When half-Heusler NaCdAs is calculated with DFT-LDA, the lowest optical phonon frequency at Γ (imaginary shown as negative) is 145.7 1/cm.
We ran TASK on a neutral selenium vacancy (V_Se) (site 2 of 6) in HfZr3Se6Te2 (P3m1) (supercell size: 36 atoms) and found that its density of states within about 0.4 eV of the Fermi energy is 0.294 states/eV per atom.
We ran SCAN+rVV10 on boron on the germanium site (B_Ge) in β-NaFeO2-type ZnGeN2 (site fraction 1/8) (remark: doubtful: it includes the strain energy of another functional's geometry) and found that its substitutional energy is 0.98 eV.
We ran rev-vdW-DF2 on a two-dimensional crystal of PtS2 (R-3m) (number of layers: 1) and found that its electron band mass is 0.38 m_e.
When a neutral nitrogen vacancy (V_N) (next to 5 Ta) in Ta2MoN3 (Pmc2_1) (supercell size: 24 atoms) is calculated with HISS, the density of states within about 0.4 eV of the Fermi energy is 0.394 states/eV per atom.
We ran r2SCAN meta-GGA on barium on the lanthanum site (Ba_La) in NaLaC2O6 (Pmc2_1) (site fraction 1/4) and found that its lattice constant a is 5.196 Å, its b-axis lattice constant is 6.544 Å, its length of lattice vector c is 7.317 Å, its avg. dopant–NN distance (13 neighbors) is 2.871 Å and its relative variation of the volume per atom is 3.938 %.
When a thin (110)-oriented layer of CdO (thickness ≈ 11 Å, Hg substituted for the outermost Cd) is calculated with DFT (PBEsol), the density of states within about 0.2 eV of the Fermi energy is 0.161 states/eV per atom.
When a thin (110)-oriented layer of ScPd (thickness ≈ 9 Å, Hf substituted for the outermost Sc) is calculated with r2SCAN meta-GGA, the work function φ is 3.10 eV.
We ran HISS on the Mg2CuAs2O8 (001) surface (P-1) (6.2 Å thick film) and found that its ionisation energy is 9.77 eV.
When K3ZnH5 (I4/mcm) is calculated with DFT (PBEsol), the lattice constant a is 7.395 Å, the length of lattice vector c is 11.04 Å, the mass density is 2.066 g/cc, the average distance from each atom to its closest neighbor is 2.124 Å and the avg. distance from Zn to its 4 NNs is 1.645 Å. In experiments on K3ZnH5 (I4/mcm), a = 7.582, c = 11.167 Å (diffraction).
When La2AuCu (Pmn2_1) is calculated with SevenNet-l3i5 (machine-learned potential), the volume per atom is 26.5 Å³/atom.
When a neutral scandium vacancy (V_Sc) in Ba3Sc2NbO9 (P-3m1) (relative to the pure elements, supercell of 30 atoms) is calculated with r²SCAN+SOC, the formation energy is 15.59 eV.